When FePtNi4 (Cmmm) (ε_biax = +4.5% in the (100) plane, all other strains zero) is calculated with r²SCAN, the magnetic moment is 1.13 μ_B/atom.

We ran SCAN on ZrAuIn (P-42m) and found that its density of electronic states g(E) within roughly 0.4 eV on either side of the Fermi level is 0.477 states/eV per atom.

When Nb2IrAl5 (C2/m) is calculated with GGA-PBEsol, the formation enthalpy is -0.30 eV/atom.

When ordered Cd0.25Zn0.75S (P-4m2) is calculated with GGA-PBEsol, the formation enthalpy is -0.77 eV/atom.

We ran PBEsol+DMFT on Co2RuSi2 (R3m) (constrained to the Co2NiSi2 lattice) and found that its theoretical band gap is 0.00 eV.

We ran r²SCAN on BaSr2FeO5 (Immm) (collinear AFM, moments changing sign from one (001) plane to the next) and found that its average volume per atom is 14.6 Å³ per atom.

We ran r²SCAN on InTi4NiSe8 (F-43m) (constrained to the InCr4NiSe8 lattice) (remark: doubtful) and found that its magnetic moment is 0.20 μ_B/atom.

We ran optB88-vdW on LaScAl2O6 (P-3m1) (+1.5% uniaxial strain along [11-20], other dimensions held) and found that its energy relative to the unstrained structure is 1.790 meV per atom and its axial stress under uniaxial loading (tensile positive) is 3.078 GPa.

We ran EAM (force field) on Fe5PtPdNi (Amm2) (ε_biax = +1% in the (001) plane, all other strains zero) and found that its energy relative to the unstrained structure is 2.311 meV per atom and its ⟨σ_∥⟩ (tension positive) is 2.969 GPa.

When Cd2InSbO6 (R3) (uniaxial strain ε = +1.5% along [0001]) is calculated with HSE, the average volume per atom is 12.7 Å³ per atom.

We ran r2SCAN+rVV10 on Pd3Pt3Al8 (P2/m) and found that its theoretical band gap is 0.00 eV.

When Sc2InS (R-3m) is calculated with HSE, the average volume per atom is 20.8 Å³ per atom.

We ran HSE06@PBE on ordered Hf0.75Zr0.25O2 (P-4m2) (-2% equibiaxial strain in (001)) and found that its theoretical band gap is 6.48 eV.

When Al2CrTeO8 (Cmmm) is calculated with GGA-PBEsol, the magnetic moment is 0.17 μ_B/atom.

Experimentally, NbNi3 (Pmmn) has a formation enthalpy of -130 kJ/mol (give or take 0.049, by calorimetry). We ran SevenNet-l3i5 (machine-learned potential) on gamma''-NbNi3 (I4/mmm) and found that its formation enthalpy is -0.30 eV/atom.

When CoIn (Pm-3m) is calculated with DFT-LDA, the density of electronic states g(E) within roughly 0.2 eV on either side of the Fermi level is 0.698 states/eV per atom, the average electron speed at the Fermi level is 3.268 10⁵ m/s, the degree of spin polarisation around E_F is 29.52 %, the Voigt–Reuss–Hill shear modulus is 56.80 GPa, the Young's modulus E in the Hill approximation is 152.8 GPa and the elastic constant C11 is 197.8 GPa.

We ran PET-OMAD-S (machine-learned potential) on YIr2Zn3 (P6/mmm) and found that its average volume per atom is 16.3 Å³ per atom.

We ran r²SCAN on Ti6GaSn (Pmm2) and found that its density of electronic states g(E) within roughly 0.2 eV on either side of the Fermi level is 0.871 states/eV per atom.

We ran DFT-LDA on Mo2N (I41/amd) and found that its density of electronic states g(E) within roughly 0.2 eV on either side of the Fermi level is 0.717 states/eV per atom.

We ran optB88-vdW on Mg6SnO8 (Fm-3m) and found that its effective mass of electrons is 0.35 m_e.

We ran r²SCAN on VO2 (P21/c) and found that its magnetic moment is 0.33 μ_B/atom.

When TiMo3S6Te2 (P3m1) is calculated with HSE06+D3(BJ), the density of electronic states g(E) within roughly 0.4 eV on either side of the Fermi level is 0.131 states/eV per atom.

Experiment gives C12H7NO3 (P-1) at ambient pressure a volume of 10.20 Å³/atom (293 K, diffraction). When C12H7NO3 (P-1) (P = 1 GPa) is calculated with HSE06+D3, the average volume per atom is 9.3 Å³ per atom.

We ran HSE on Ca2SiSe4 (P21/m) and found that its theoretical band gap is 2.91 eV.

We ran MACE-MPA-0 (machine-learned potential) on Ir3AgCu2Al2 (Pmmm) and found that its formation enthalpy is -0.30 eV/atom.

We ran LMBJ on Ta2O5 (P-1) (constrained to the V2O5 lattice) and found that its effective mass of electrons is 1.80 m_e.

We ran HSE on B2 TiPd (Pm-3m) (at 7.5 GPa) and found that its density of electronic states g(E) within roughly 0.2 eV on either side of the Fermi level is 0.865 states/eV per atom and its average electron speed at the Fermi level is 5.537 10⁵ m/s.

We ran WC on Y2ScBiS6 (C2/m) (remark: doubtful) and found that its directionally averaged hole effective mass (harmonic mean) is 1.557 m_e.

When Hf6ScGaN (P3m1) is calculated with r²SCAN, the average volume per atom is 19.4 Å³ per atom.

We ran r²SCAN on NbIr2Co (Ama2) (constrained to the WIr2Co lattice) and found that its incompressibility is 354 GPa.

When K2LiAgBr2Cl2 (Pmm2) is calculated with CAM-B3LYP, the strong-absorption edge at α = 10 × 10⁴ cm⁻¹ is 8.063 eV, the R at 589 nm is 5.541 %, the refractive index at 589 nm is 1.616, the extinction coefficient at 589 nm is 0.000, the refractive index at 193 nm is 1.776 and the extinction coefficient at 193 nm is 0.000.

When Ti4CuAl5 (P4/mmm) is calculated with r²SCAN, the density of electronic states g(E) within roughly 0.2 eV on either side of the Fermi level is 0.653 states/eV per atom.